AgSn2 (space group Fm-3m) / optB86b-vdW / calculated energy band gap 0.0 eV
Zr4CN3 (space group R-3m), Nb substituting for Zr (next to 3 C and 3 N), 1 in 16 / PBE / electronic density of states near the Fermi level (within about 0.4 eV) 0.292 states/eV per atom
cubic perovskite BiAlO3 (space group No. 221) / PBEsol / average electron effective mass 0.19 m_0
BC8 germanium (1 1 0), 7.4 Å film, hydrogen-capped / rSCAN / electron affinity χ 3.9 eV
HfZr3O8 (0 0 1) (space group No. 71), 6.9 Å film / HSE06 / ionization potential 8.5 eV
Y2Sc2Ga3N7 (space group No. 44) / PBEsol / density ρ 5.966 g cm⁻³ / average nearest-neighbor distance ⟨dNN⟩ 2.166 angstrom / length of lattice vector a 3.157 angstrom / b-axis length 4.631 angstrom / lattice parameter c 21.89 angstrom / Ga–neighbour distance averaged over the 6 closest atoms 2.207 angstrom
HfTiSi2 (space group No. 11) / LDA / length of lattice vector a 5.067 angstrom / b-axis length 3.660 angstrom / lattice parameter c 6.631 angstrom / density ρ 7.631 g cm⁻³ / average nearest-neighbor distance ⟨dNN⟩ 2.501 angstrom / cell angle beta (conventional cell) 91.04 deg
CoNiGeSi (space group P21), (001) surface, 9.1 Å film / PBEsol / surface energy per unit area 1.3 J m⁻²
In2PSb (space group R-3m), (11-20) surface, 8.0 Å film / PBE / electronic density of states near the Fermi level (within about 0.2 eV) 0.445 states/eV per atom
Ge2BiSbTe5 (space group Cm) / SevenNet-l3i5 (machine-learned potential) (remark: without LO-TO splitting) / highest optical phonon frequency at Γ 155 1/cm
CoCuAl2 (1 1 0) (space group No. 123), 12.2 Å film / PBE / electronic density of states near the Fermi level (within about 0.2 eV) 0.458 states/eV per atom / spin polarization P close to the Fermi level -9.27 % / max. atomic spin moment ms 0.554 μ_B
yttrium cobaltite (11-20) (space group No. 167), 7.9 Å film / PBE (remark: doubtful: it includes the strain energy of another functional's geometry) / surface energy per unit area 1.1 J m⁻²
InGaNAs (space group P3m1) / PBEsol / electronic density of states near the Fermi level (within about 0.4 eV) 0.097 states/eV per atom
lithium hexafluorohafnate (10-10) (space group No. 162), 8.6 Å film / PBE / electron affinity χ 0.9 eV
Ru4GeSi3 (space group No. 146), neutral germanium-on-silicon antisite defect (Ge_{Si}), 32-atom cell, from the pure elements / PET-MAD-S 1.6 (machine-learned potential) / formation enthalpy 0.8 eV
TiTaAl4 (space group Amm2), (010) surface, 5.9 Å film / PBE / electronic density of states near the Fermi level (within about 0.2 eV) 0.723 states/eV per atom
chalcopyrite MgSiP2 (space group I-42d), neutral Si vacancy, 32-atom cell / HSE06@PBE / calculated widest DOS gap near the Fermi level EF 1.608 eV / calculated electronic gap between occupied and empty levels 1.608 eV [lab value: undoped MgSiP2 (chalcopyrite, I-42d): band gap 2.34 eV (UV-vis-NIR transmittance)]
silicon dioxide (space group No. 5), neutral oxygen vacancy (V_{O}) (site 5 of 5), 36-atom cell, O-rich / SevenNet-l3i5 (machine-learned potential) / formation enthalpy 6.0 eV
LiSc2Pt (1 1 0) (space group No. 225), 9.2 Å film / r2SCAN+rVV10 / electronic density of states near the Fermi level (within about 0.2 eV) 0.993 states/eV per atom
In3GaSe3S (space group No. 6), two-dimensional crystal, 1 layer / PBE+D3(BJ) / average electron effective mass 0.19 m_0
InAl5N6 (space group No. 146) / HSE06@PBE / calculated energy band gap 4.2 eV
ZrGeSi4N8 (space group No. 6) / PET-OMAD-S (machine-learned potential) / V/N 12 Å3/atom
Ga2NAs (11-20) (space group No. 156), 7.3 Å film / RPBE / calculated energy band gap 0.6 eV
InBAl2Sb4 (space group No. 25) / PBEsol / electronic density of states near the Fermi level (within about 0.4 eV) 0.060 states/eV per atom
NaLiS (space group No. 216) / HSE06 / calculated energy band gap 4.1 eV
NaSi2N3 (space group No. 8), neutral sodium vacancy (V_{Na}), 36-atom cell / r2SCAN (remark: doubtful) / total spin magnetic moment of the cell 0.481 μ_B / max. atomic spin moment ms 0.092 μ_B
TiNbN2 (0 0 1) (space group No. 141), 8.7 Å film / PBE / average nearest-neighbor distance ⟨dNN⟩ 2.127 angstrom / slab thickness between the outermost nuclei 6.857 angstrom / minimum interatomic distance 2.054 angstrom
nickel, neutral interstitial nitrogen (N_{i}), 27-atom cell, from the pure elements / PBE / formation enthalpy 0.9 eV
ScIn2GaO6 (space group No. 146), neutral indium vacancy (V_{In}) (site 1 of 2), 40-atom cell / PBE / total spin magnetic moment of the cell 3 μ_B / max. atomic spin moment ms 0.533 μ_B
PtS2 (space group Pa-3), (001) surface, 8.7 Å film / r2SCAN (remark: doubtful: the cells may differ in a second way, such as a distortion that only some of them made, so their differences needn't come from the stated change) / ionization potential 5.5 eV
Ga4Al2P5N (space group No. 5) / PBEsol / V/N 18 Å3/atom
Ga2AlAs2P (space group No. 119), neutral gallium vacancy (V_{Ga}), 30-atom cell, from the pure elements / PBE / formation enthalpy 3.9 eV